| Formula | Space group | System | Method | Remark | Result | experiment |
|---|---|---|---|---|---|---|
| Mg3ZnC4N8 | C2 | - | PET-OMat-S (machine-learned potential) | - | enthalpy of formation -0.5 eV per atom | - |
| MoIrSi | Pnma, #62 | neutral Mo-on-Ir antisite defect, 24-atom cell | PBEsol | - | mean density of states in a window of roughly ±0.4 eV centred on EF 0.729 states/eV per atom | - |
| PdCu6 | R-3m | Pt substituting for Cu (site 3 of 3), 1 in 24 | r2SCAN+SOC | - | mean density of states in a window of roughly ±0.4 eV centred on EF 0.309 states/eV per atom | - |
| Ru2Co3Ni2 (010) | Cm, #8 | 3.6 Å film | PBEsol | - | surface formation energy 3.0 J/m² | - |
| H2CdO2 | Cm, #8 | Ag atom occupying a Cd lattice site, 1 in 6 | HSE06 | doubtful | calculated largest gap near EF 2.183 eV | H2CdO2 (P-3m1): band gap 4.45 eV (nanostructure, 40 nm, optical absorption) |
| Ta2MoRh9 | P4/mmm, #123 | neutral Mo vacancy, 48-atom cell, from the pure elements | BEEF-vdW | doubtful: it includes the strain energy of another functional's geometry | formation enthalpy 1.8 eV | - |
| SrPd | P21/m, #11 | - | r2SCAN | - | mean density of states in a window of roughly ±0.4 eV centred on EF 0.327 states/eV per atom | - |
| CaMnRuSi2 (100) | I-4m2, #119 | 7.9 Å film | HISS | - | calculated energy gap 0.0 eV | - |
| ordered Ga0.875Al0.125P0.375As0.625 | Cm, #8 | S atom occupying a P lattice site (site 3 of 3), 1 in 6 | LDA | doubtful: it includes the strain energy of another functional's geometry | substitutional energy 0.1 eV | - |
| B4PAs2Sb (11-20) | R3m, #160 | 3.4 Å film | PBEsol | - | ionization energy 5.4 eV | - |
| MoCoGa (110) | F-43m, #216 | 9.8 Å film | HISS | doubtful: it includes the strain energy of another functional's geometry | surface formation energy 2.9 J/m² | - |
| Pb6S5Te | P2/m | - | MACE-MPA-0 (machine-learned potential) | - | min. optical phonon freq. at Γ (imag. as negative) -50.76 1/cm | - |
| CrIr | P-6m2, #187 | - | PBEsol | - | V/N 13 Å³ per atom | - |
| K2AgVS4 (010) | Fddd, #70 | 12.8 Å film | HISS | - | electron affinity 3.4 eV | - |
| Sr2PbSnO6 | P21/c, #14 | neutral Pb-on-Sn antisite defect, 40-atom cell | N12 | - | calculated largest gap near EF 1.126 eV; calculated electronic gap between occupied and empty levels 1.126 eV | - |
| V2Pt | Fmmm | (001) surface, 11.7 Å film | LDA | - | mean density of states in a window of roughly ±0.2 eV centred on EF 1.458 states/eV per atom | - |